Simulation summary

formula; space group; system; method; remark; result; experiment
GaBN2; P-4m2; uniaxial strain ε = +1% along [110]; HSE06; -; "lattice parameter along the a axis 2.825 Å; length of lattice vector c 4.199 Å; crystallographic density Dx 5.381 g/cm³; mean nearest-neighbour (NN) spacing 1.705 Å; minimum first-shell distance around N 1.643 Å; largest N–ligand distance in the first coordination shell 1.643 Å"; -
ordered ScZr0.5Ti0.5Co2; P4/mmm; +2.4% biaxial strain parallel to (100); MACE-MPA-0 (machine-learned potential); -; volume 15 Å³/atom; -
BeCd2SSe2; Imm2; using the BeZn2SSe2 cell parameters; LMBJ; -; theoretical energy gap 2.8 eV; -
Ir6ZnAl5; Cmmm; -; PBEsol; -; DOS within ~0.4 eV of EF 0.136 states/eV per atom; -
Nb7Si; I4/mmm; -; r2SCAN; -; formation energy -0.1 eV atom⁻¹; -
Sr5N2Se2; C2/m; +1.5% biaxial strain parallel to (001); HSE06; -; volume 27 Å³/atom; -
YNiAl3; Pnma; -; LDA; -; DOS within ~0.4 eV of EF 0.453 states/eV per atom; -
Fe3Al2; Fdd2; -; OFR2; doubtful: it includes the strain energy of another functional's geometry; formation energy -0.2 eV atom⁻¹; -
ordered Sn0.5Ge0.5Se; Pmn2_1; -; HSE06; -; theoretical energy gap 1.0 eV; -
Mg3Cu2In2; R-3m; -; PBEsol; -; K0 61 GPa; -
CuSnS3; P2_1/m; -; MS0; doubtful: it includes the strain energy of another functional's geometry; formation energy -0.2 eV atom⁻¹; -
NaCu2VS4; P-42m; uniaxial strain ε = +1.2% along [110]; TM; -; conduction-band effective mass 3.01 m0; -
C4H5N3O2; P1; at 2 gigapascals; HSE06+D3; -; volume 9 Å³/atom; C4H5N3O2 (P1) at ambient pressure: volume = 9.69 Å³/atom (105 K, diffraction)
C6H8N10O10; P-1; +1% biaxial strain parallel to (001); HSE06+D3; -; theoretical energy gap 3.6 eV; -
AgSbTe; Pnma; -; PBEsol; -; "DOS within ~0.4 eV of EF 0.159 states/eV per atom; VRH shear modulus G 10.45 GPa; Young's modulus E in the Hill approximation 28.94 GPa; Voigt-Reuss-Hill Poisson ratio ν_VRH 0.384; polycrystalline P-wave velocity 2.999 km/s; S-wave velocity of the polycrystalline material 1.301 km/s"; -
LuNi5; P6/mmm; -; SevenNet-0 (machine-learned potential); -; formation energy -0.3 eV atom⁻¹; -
K2NiF4-type Ca2GeO4; -; uniaxial strain ε = +1.5% along [110]; rigid-ion Morse (force field); -; "strain energy 1.908 meV/atom; applied uniaxial stress (σ > 0 for tension) 3.426 GPa"; -
V2FePtNi4Pd4; P1; -; r2SCAN; -; net magnetization 0.6 Bohr magnetons per atom; -
CsKInBi; R3m; at 1 gigapascals; HSE06; -; "lattice parameter along the a axis 5.251 Å; length of lattice vector c 20.97 Å; crystallographic density Dx 4.934 g/cm³; mean nearest-neighbour (NN) spacing 3.384 Å; minimum first-shell distance around Cs 3.648 Å; largest Cs–ligand distance in the first coordination shell 3.842 Å"; -
C6H9N3S2; P2_1; -; HSE06+D3(BJ); -; "theoretical minimum direct band gap 2.620 eV; hole effective mass mh* harmonically averaged over directions 2.017 m0"; -
Sn2Cd3S3Se2; R3m; -; r2SCAN; doubtful: it includes the strain energy of another functional's geometry; formation energy -0.5 eV atom⁻¹; -
Al2Se3; I4_1md; -; HSE06; -; theoretical energy gap 3.6 eV; Al2Se3 (wurtzite, P63mc): band gap = 3.1 eV (298 K)
Cr3Si; Fm-3m; -; r2SCAN; doubtful; net magnetization 0.5 Bohr magnetons per atom; -
YPt2Al; P6_3/mmc; -; r2SCAN; -; "C33 185.0 GPa; C44 57.80 GPa; Voigt-Reuss-Hill Poisson ratio ν_VRH 0.338; polycrystalline P-wave velocity 4.258 km/s; S-wave velocity of the polycrystalline material 2.104 km/s; Debye temperature from elastic wave velocities 265.3 K"; -
CaZn2O3; Immm; at 15 gigapascals; optB88-vdW; -; volume 11 Å³/atom; -
WIr2Co; Cmcm; -; PBEsol; -; theoretical energy gap 0.0 eV; -
Sr3IrO6; Fm-3m; -; r2SCAN; -; "crystallographic density Dx 5.997 g/cm³; mean nearest-neighbour (NN) spacing 2.176 Å; lattice parameter along the a axis 8.483 Å; mean first-shell distance at the Sr site 2.869 Å"; -
ScTa2Al4; I4/mmm; -; HISS+SOC; -; DOS within ~0.2 eV of EF 0.253 states/eV per atom; -
Ti2SiCrC4; P3m1; using the Ti2SiMoC4 cell parameters; PBEsol; -; "DOS within ~0.2 eV of EF 0.258 states/eV per atom; spin polarisation in the vicinity of the Fermi level -4.49 %; VRH shear modulus G 61.03 GPa; Young's modulus E in the Hill approximation 162.1 GPa; C11 274.4 GPa; C12 112.4 GPa"; -
CH8N4O4Te; P-1; +1% biaxial strain parallel to (100); rVV10; -; volume 10 Å³/atom; -
ordered HfS0.5Se0.5Te; Pmm2; at 0.5 gigapascals; HSEsol; -; theoretical energy gap 0.0 eV; -
AlB2-type PuB2; P6/mmm; +3% uniaxial strain along [0001]; HSE06; not the ground state; "DOS within ~0.2 eV of EF 0.480 states/eV per atom; spin polarisation in the vicinity of the Fermi level 17.03 %; maximum local spin moment 4.397 μ_B"; -